{"compound": "ScICl", "space_group": "P1", "system": "under biaxial strain of -1.5% in the (001) plane", "method": "r2SCAN+D3(BJ)", "unit cell dimension a [Å]": 7.371, "unit-cell parameter b [Å]": 7.477, "c lattice constant [Å]": 7.838, "crystal density [g/cc]": 4.007, "average nearest-neighbour interatomic distance [Å]": 2.680, "minimum first-shell distance around Cl [Å]": 2.539}
{"compound": "HfAu4", "space_group": "I4/mmm", "method": "SevenNet-l3i5 (machine-learned potential)", "C44 [GPa]": 13.07, "Poisson's ratio (Voigt–Reuss–Hill average)": 0.455}
{"compound": "Ti7Bi intermetallic", "space_group": "I4/mmm", "method": "MACE-MPA-0 (machine-learned potential)", "E_form [eV atom⁻¹]": -0.04}
{"compound": "C4Cl3CoO4Ge", "space_group": "R3", "method": "HSE06+D3", "average electron effective mass [m₀]": 2.75}
{"compound": "cobalt aluminum silicide (Co2AlSi)", "space_group": "Fm-3m", "system": "antiferromagnetic order between adjacent (110) planes", "method": "HSEsol", "theoretical band gap Eg [eV]": 0.00}
{"compound": "TeAsI", "space_group": "C2/m", "method": "PET-MAD-S 1.6+D3(BJ) (machine-learned potential)", "E_form [eV atom⁻¹]": -0.26}
{"compound": "Mg2LaSmCu4", "space_group": "P-6m2", "system": "+1% uniaxial strain along [0001]", "method": "DFT (PBEsol)", "volume per atom [Å³/atom]": 19.6}
{"compound": "W6CoMn2Ni3 intermetallic", "space_group": "P4mm", "method": "DFT (PBEsol)", "crystal density [g/cc]": 15.25, "average nearest-neighbour interatomic distance [Å]": 2.628, "unit cell dimension a [Å]": 2.637, "c lattice constant [Å]": 22.67, "average W-site bond length (12 nearest neighbors) [Å]": 2.649}
{"compound": "tungsten silicide (WSi)", "space_group": "P2_13", "method": "MACE-MPA-0 (machine-learned potential)", "polycrystalline P-wave velocity [km s⁻¹]": 5.298, "polycrystalline transverse sound velocity [km s⁻¹]": 2.469, "θD^el [K]": 338.1}
{"compound": "SeO3", "space_group": "P-42_1c", "method": "SOGGA11", "photon energy at which the absorption coefficient reaches 10 μm⁻¹ [eV]": 3.671, "reflectivity at 589 nm [%]": 11.74, "589 nm refractive index": 2.042, "extinction coefficient k at 589 nm": 0.000, "193 nm refractive index": 2.409, "extinction coefficient k at 193 nm": 0.618}
{"compound": "gadolinium telluride (GdTe2)", "space_group": "P4/nmm", "system": "+2% [001] uniaxial strain", "method": "mBEEF", "remark": "doubtful", "DOS near EF (about ±0.2 eV) [states/eV per atom]": 0.217}
{"compound": "Al4N2AsSb", "space_group": "Pmm2", "system": "under biaxial strain of -1% in the (100) plane", "method": "DFT (PBEsol)", "remark": "doubtful: the k-mesh, or the interpolation on it, may be too coarse", "volume per atom [Å³/atom]": 16.2}
{"compound": "gold aluminum tin selenide (AuAlSnSe4)", "space_group": "I-4", "method": "EV93", "photon energy at which the absorption coefficient reaches 10 μm⁻¹ [eV]": 1.732, "reflectivity at 589 nm [%]": 24.50, "589 nm refractive index": 2.636, "extinction coefficient k at 589 nm": 0.864, "193 nm refractive index": 2.163, "extinction coefficient k at 193 nm": 1.736}
{"compound": "Y2MnPt9 intermetallic", "space_group": "I4/mmm", "system": "same cell size and shape as Sc2MnPt9", "method": "DFT (r2SCAN)", "net magnetic moment μ [Bohr magnetons per atom]": 0.40}
{"compound": "MnPd9Au2 intermetallic", "space_group": "P4/mmm", "method": "BEEF-vdW", "net magnetic moment μ [Bohr magnetons per atom]": 0.47}
{"compound": "strontium nickel germanide (SrNiGe2)", "space_group": "Cmcm", "system": "under biaxial strain of -1.2% in the (010) plane", "method": "DFT (PBEsol)", "DOS near EF (about ±0.2 eV) [states/eV per atom]": 0.497, "strain energy per atom [meV atom⁻¹]": 1.985, "direction-averaged in-plane stress σip (positive for tension) [GPa]": -1.379}
{"compound": "Pu3Al intermetallic", "space_group": "P4mm", "system": "ε_biax = +3.6% in the (001) plane, all other strains zero", "method": "DFT (PBEsol)", "theoretical band gap Eg [eV]": 0.00}
{"compound": "In2Te5(II)", "method": "r2SCAN+rVV10", "volume per atom [Å³/atom]": 35.1, "expt.": "volume = 35.19 Å³/atom (diffraction)"}
{"compound": "MgMnO2", "space_group": "P21/m", "method": "mBJ", "maximum atom-resolved spin moment [μ_B]": 4.467}
{"compound": "C9H7N5", "space_group": "P-1", "system": "at 3 gigapascals", "method": "DFT (LDA)", "theoretical direct band gap [eV]": 3.486}
{"compound": "Hg2Zn3Se3Te2", "space_group": "Cm", "method": "hybrid DFT (HSE06)", "unit cell dimension a [Å]": 14.23, "unit-cell parameter b [Å]": 4.274, "c lattice constant [Å]": 10.48, "crystal density [g/cc]": 6.519, "average nearest-neighbour interatomic distance [Å]": 2.552, "interaxial angle β in the conventional cell [deg]": 119.4}
{"compound": "Zn2GaMg intermetallic", "space_group": "Pmma", "system": "+2% [001] uniaxial strain", "method": "WC", "DOS near EF (about ±0.2 eV) [states/eV per atom]": 0.320}
{"compound": "Cu2SnSiP4", "space_group": "Ama2", "method": "DFT (r2SCAN)", "E_form [eV atom⁻¹]": -0.10}
{"compound": "Ni2CuSn intermetallic", "space_group": "Fm-3m", "system": "+3% [110] uniaxial strain", "method": "DFT (r2SCAN)", "volume per atom [Å³/atom]": 13.0, "expt.": "unstrained Ni2CuSn (Fm-3m): volume = 13.05 Å³/atom (diffraction)"}
{"compound": "TiMnIrRu intermetallic", "space_group": "P4_2/mmc", "method": "PBEsol+DMFT", "largest screened d-shell local moment in the paramagnetic phase [μ_B]": 3.530, "largest unscreened (instantaneous) d-shell local moment [μ_B]": 3.709}
{"compound": "cerium gold silicide (CeAu6Si2)", "space_group": "P4/mmm", "method": "DFT (PBEsol)", "remark": "doubtful", "DOS near EF (about ±0.2 eV) [states/eV per atom]": 1.105}
{"compound": "PdNi6Co3Sn2", "space_group": "P-3m1", "method": "SevenNet-l3i5 (machine-learned potential)", "C11 [GPa]": 248.7, "C12 [GPa]": 137.8, "C13 [GPa]": 95.20, "C33 [GPa]": 234.1, "C44 [GPa]": 15.61}
{"compound": "Mg2Au2Ga intermetallic", "space_group": "P4/mbm", "method": "DFT (r2SCAN)", "crystal density [g/cc]": 9.188, "average nearest-neighbour interatomic distance [Å]": 2.710, "unit cell dimension a [Å]": 7.058, "c lattice constant [Å]": 3.717, "d_min(Au–any atom) [Å]": 2.709}
{"compound": "RhCo2Cu2Al", "space_group": "Imm2", "method": "DFT (r2SCAN)", "volume per atom [Å³/atom]": 12.3}
{"compound": "SbAlCl6", "space_group": "C2/m", "method": "PET-OMat-S+D3(BJ) (machine-learned potential)", "isotropic shear modulus μ (Hill approximation) [GPa]": 3.24, "aggregate Young's modulus Y (VRH) [GPa]": 8.46, "Poisson's ratio (Voigt–Reuss–Hill average)": 0.305}
{"compound": "Pb2HgO2Cl2", "space_group": "C2/m", "method": "HSE06+BSE", "reflectivity at 589 nm [%]": 18.82, "589 nm refractive index": 2.533}
{"compound": "BaAs2O6", "space_group": "C2/c", "system": "-1.5% [001] uniaxial strain", "method": "hybrid DFT (HSE06)", "theoretical band gap Eg [eV]": 5.09}